Calculated properties

DD-r2SCANH predicts that Ag2BaSrSb2 [P-4m2] has a theoretical energy band gap of 1.28 eV.
LDA (VWN) predicts that AgCd₂GaSe₄ [No. 121] has a theoretical energy band gap of 0.17 eV. In the lab, AgCd2GaSe4 (Pmn21) shows a band gap of 1.7 eV (293 K, optical absorption edge).
DFT-HSE06 predicts that FeInRh₂ [No. 123] has a theoretical energy band gap of 0.00 eV.
B3LYP predicts that CdPb₃SnTe₅ [No. 160] (remark: doubtful: it relaxed to a cell whose proportions differ from the given one's by over 8%) has a theoretical energy band gap of 1.67 eV.
AK13 gives AlInMg₃S₆ [No. 160] a theoretical energy band gap of 1.01 eV.
optB88-vdW predicts that GaInP₂ [No. 115] (superlattice period 3 + 3) has a theoretical energy band gap of 1.02 eV. Measurements on GaInP2 (phase not stated) find a band gap of 1.8 eV.
DFT-PBEsol gives La2RuSe [R-3m] a theoretical energy band gap of 0.00 eV.
DFT-HSE06 gives HfNiP [No. 187] a theoretical energy band gap of 0.00 eV.
DFT-PBEsol gives AsBa₂O₇Sb [No. 74] a theoretical energy band gap of 0.90 eV.
r2SCANh predicts that InO [I4/mmm] (+1% biaxial strain in the (001) plane) has a theoretical energy band gap of 1.48 eV.
r2SCAN+D4 predicts that CGa₂S [No. 122] has a theoretical energy band gap of 2.05 eV.
HSE12 gives BeCdSe2 [Cm] a theoretical energy band gap of 2.77 eV.
GW (G0W0 from PBE) predicts that HgMg₃S₄ [No. 215] (P = 1 GPa) has a theoretical energy band gap of 3.27 eV.
DFT-HSE06 predicts that CaF₆Hf [No. 12] has a theoretical energy band gap of 9.50 eV.
DFT-PBEsol gives CuInMg₂ [No. 65] a theoretical energy band gap of 0.00 eV.
DFT-HSE06 gives CuNiSb₂ [No. 164] a theoretical energy band gap of 0.00 eV.